{"compound": "Cu3Ti4W", "space_group": "P4/mmm", "method": "DFT-LDA", "density of states within about 0.2 eV of the Fermi level [states/eV per atom]": 1.232, "spin polarisation near the Fermi level [%]": 0.57, "largest spin moment on one atom [μB]": 0.362}
{"compound": "ordered Cs0.5Rb0.5Ag3Se2", "space_group": "Cm", "method": "GGA-PBEsol", "calculated band gap [eV]": 0.00}
{"compound": "FeTi2Si2", "space_group": "Immm", "method": "r2SCAN meta-GGA", "density of states within about 0.2 eV of the Fermi level [states/eV per atom]": 0.685}
{"compound": "KB3S5", "space_group": "P1", "method": "GGA-PBEsol", "calculated band gap [eV]": 2.46}
{"compound": "Bi2GaHf3Zr3", "space_group": "P-62m", "method": "MGGAC", "density of states within about 0.2 eV of the Fermi level [states/eV per atom]": 0.340}
{"compound": "SiCl4", "space_group": "I-43m", "system": "at 1.5 GPa", "method": "r²SCAN+D3(BJ)", "volume [Å³ per atom]": 27.6}
{"compound": "mercury(II) sulfide", "space_group": "R3m", "measured": "HgS (F-43m): volume 25.05 Å³/atom (diffraction)", "method": "SOGGA", "volume [Å³ per atom]": 25.2}
{"compound": "YFO", "space_group": "Imma", "method": "r2SCAN meta-GGA", "magnetic moment [μB per atom]": 0.99}
{"compound": "palmierite-type Ba3Nb2O8", "system": "biaxially strained by -1% in the (0001) plane", "method": "GGA-PBEsol", "electron effective mass [electron masses]": 0.43}
{"compound": "OY2", "space_group": "P-3m1", "system": "in the Sc2O lattice", "method": "HSE06 hybrid DFT", "density of states within about 0.2 eV of the Fermi level [states/eV per atom]": 0.452, "mean Fermi velocity [10⁵ m/s]": 3.337}
{"compound": "Co4NiRu", "space_group": "P3m1", "method": "MACE-MPA-0 (machine-learned potential)", "formation energy [eV per atom]": 0.09}
{"compound": "GaPuRh", "space_group": "P-62m", "method": "mBEEF", "remark": "not the ground state", "magnetic moment [μB per atom]": 1.76}
{"compound": "KN2V", "space_group": "Fd-3m", "method": "HSE06 hybrid DFT", "bulk modulus [GPa]": 119}
{"compound": "CuRh2Se4", "space_group": "Fd-3m", "system": "-2.25% equibiaxial strain in (100), other strain components zero", "method": "MACE-MPA-0 (machine-learned potential)", "energy relative to the unstrained cell [meV/atom]": 13.71, "mean in-plane stress, positive in tension [GPa]": -5.099}
{"compound": "F6In2MnZn", "space_group": "Fm-3m", "system": "ε_[110] = -1%, uniaxial", "method": "r2SCAN meta-GGA", "largest spin moment on one atom [μB]": 4.426, "orbital moment of the most magnetic element [μB]": 0.002, "energy relative to the unstrained cell [meV/atom]": 0.275, "uniaxial stress, positive in tension [GPa]": -0.639}
{"compound": "BiCu2Te4Y", "space_group": "P2/m", "method": "N12", "hole mass (harmonic mean over directions) [m_e]": 0.474, "median energy of the optical transitions [eV]": 2.784}
{"compound": "SnSe2", "space_group": "Pa-3", "method": "SG4", "remark": "doubtful: it includes the strain energy of another functional's geometry", "energy relative to the P21/c structure [meV/atom]": 102.3}
{"compound": "nickeline (NiAs)", "space_group": "P63/mmc", "system": "+2.25% biaxial strain in the (0001) plane", "method": "DFT-LDA", "remark": "without LO-TO splitting", "highest zone-center phonon [cm⁻¹]": 318}
{"compound": "Ni2PdTa3", "space_group": "P4/mmm", "method": "MACE-MPA-0 (machine-learned potential)", "shear modulus (Hill average) [GPa]": 58.24, "Young's modulus (Hill average) [GPa]": 159.2, "elastic constant C11 [GPa]": 266.3, "elastic constant C12 [GPa]": 160.5, "elastic constant C13 [GPa]": 160.9, "elastic constant C33 [GPa]": 291.8}
{"compound": "BaP3", "space_group": "P21/c", "measured": "a = 6.486, b = 7.71, c = 8.172 Å (on the paper's own axes)", "method": "r2SCAN meta-GGA", "lattice constant a [Å]": 6.540, "lattice constant b [Å]": 7.824, "lattice constant c [Å]": 8.207, "density [g/cm³]": 3.770, "mean distance to the nearest neighbour [Å]": 2.453, "β of the conventional cell [°]": 105.0}
{"compound": "C14H8S6", "space_group": "P21/c", "system": "at a pressure of 4 GPa", "method": "DD-RSH-CAM", "calculated band gap [eV]": 1.85}
{"compound": "VAu4", "space_group": "C2/m", "system": "+1.2% shear strain between [010] and [100]", "measured": "unstrained VAu4 (I4/m): ordered moment 1 μB (for V, pulsed-field magnetization)", "method": "GGA-PBEsol", "remark": "doubtful: the result may have an error that comes from the set-up or the analysis", "largest spin moment on one atom [μB]": 2.017}
{"compound": "Hf3Sn", "space_group": "P63/mmc", "method": "r2SCAN meta-GGA", "density of states within about 0.2 eV of the Fermi level [states/eV per atom]": 0.686}
{"compound": "ordered Hf0.5Ti0.5MoN", "space_group": "Pm", "system": "shear strain of +2.25% between the [001] and [010] directions", "method": "MS-PBEl", "density of states within about 0.2 eV of the Fermi level [states/eV per atom]": 0.432, "energy relative to the unstrained cell [meV/atom]": 3.223, "shear stress [GPa]": 3.598}
{"compound": "AgPd4Sn", "space_group": "F-43m", "system": "on the lattice of AgCu4Sn", "method": "GGA-PBEsol", "Poisson's ratio (Hill average)": 0.401, "longitudinal speed of sound in a polycrystal [km/s]": 5.914, "transverse speed of sound in a polycrystal [km/s]": 2.406, "elastic Debye temperature [K]": 336.9}
{"compound": "BiO6Sr3", "space_group": "R-3", "system": "ε_[0001] = -1%, uniaxial", "method": "DFT-LDA", "remark": "doubtful: the average over energy may be far from the value at the Fermi level itself, and can even change the other way", "density of states within about 0.2 eV of the Fermi level [states/eV per atom]": 1.170}
{"compound": "tantalum disulphide", "space_group": "R-3m", "method": "MGGAC", "reflectance at 589 nm [%]": 35.72, "refractive index at 589 nm": 2.082, "extinction coefficient at 589 nm": 1.859, "refractive index at 193 nm": 2.739, "extinction coefficient at 193 nm": 1.689}
{"compound": "Pb2KCuS2F2", "space_group": "P-4m2", "method": "r2SCAN meta-GGA", "calculated smallest direct gap [eV]": 1.816}
{"compound": "ordered PbCdS1.5Te0.5", "space_group": "P4mm", "method": "SCAN", "remark": "doubtful: it includes the strain energy of another functional's geometry", "formation energy [eV per atom]": -0.49}
{"compound": "ordered LaAs0.5Sb0.375P0.125", "space_group": "I4/mmm", "method": "GGA-PBEsol", "volume [Å³ per atom]": 30.2}
{"compound": "FeHfNi6", "space_group": "P4/mmm", "method": "OFR2", "density of states within about 0.2 eV of the Fermi level [states/eV per atom]": 0.570, "spin polarisation near the Fermi level [%]": -45.74, "largest spin moment on one atom [μB]": 3.089}
{"compound": "C30H20OTe", "space_group": "P-1", "method": "r²SCAN+D3(BJ)", "remark": "without LO-TO splitting", "highest zone-center phonon [cm⁻¹]": 3248}